According to PBE+D3, a monoclinic sodium hydroxide(0 1 0) slab (15.2 Å film) has a calculated band gap of 2.83 eV.

According to PBE+D3, the (001) surface of strontianite (SrCO3) [Pnma] (8.5 Å film) (remark: doubtful) has a calculated band gap of 4.32 eV.

According to rSCAN, a (0001)-oriented film of Al2 Mg1 (about 7 Å thick ({111} on the underlying cubic axes)) has a calculated band gap of 0.00 eV.

At the DFT (PBEsol) level, the (11-20) surface of ZrTiGe2 [P-6m2] (4.0 Å film) shows a calculated band gap of 0.00 eV.

At the AM05 level, L12 PdNi₃ shows a calculated band gap of 0.00 eV.

According to DFT (PBEsol), alpha-cristobalite-like carbon dioxide has a calculated band gap of 6.57 eV.

At the PBE+D3(BJ) level, the (010) surface of Mg3Zn2O5 [Immm] (6.4 Å film) shows a calculated band gap of 2.31 eV.

At the DFT (PBEsol) level, NbC (niobium monocarbide) [P6̄m2, hexagonal] shows a calculated band gap of 0.00 eV. In experiments on NbC (phase not stated), the band gap is 0 eV (a metal, no gap).

At the r²SCAN+D3(BJ) level, a sheet of NbW2S6 [Cm] (1 layer) shows a calculated band gap of 0.00 eV.

At the BLYP level, TiSi (titanium monosilicide) [Cmmm, orthorhombic] shows a calculated band gap of 0.00 eV. In experiments on TiSi (Pnma), the band gap is 0 eV (metallic, no gap).

At the r2SCAN meta-GGA level, rhombohedral tungsten disulphide shows a calculated band gap of 1.01 eV. As measured, it has an optical gap of 2.07 eV (3R).

At the PW91 level, a (0001)-oriented film of Co2 Fe1 (about 12 Å thick ({111} on the underlying cubic axes), with Pt for the outermost Co) shows a calculated band gap of 0.00 eV.

At the DFT (PBEsol) level, Al3 Ga1 In2 P6 [Cm, monoclinic] shows a calculated band gap of 1.34 eV.

At the HSE06@PBE level, a two-dimensional crystal of BN (boron nitride) [P6̄m2, hexagonal] (3 layers) shows a calculated band gap of 5.73 eV. When BN (P-6m2) is measured, the optical gap is 5.83 eV (film, 1 layer, UV-vis absorption).

According to DFT (PBE), Ba2 O6 Sn1 Ti1 [Fm3̄m, cubic] has a calculated band gap of 2.69 eV.

According to PBE0@PBE, β-TaNO [P21/c] has a calculated band gap of 3.97 eV. Measurements on it find a band gap of 2.4 eV.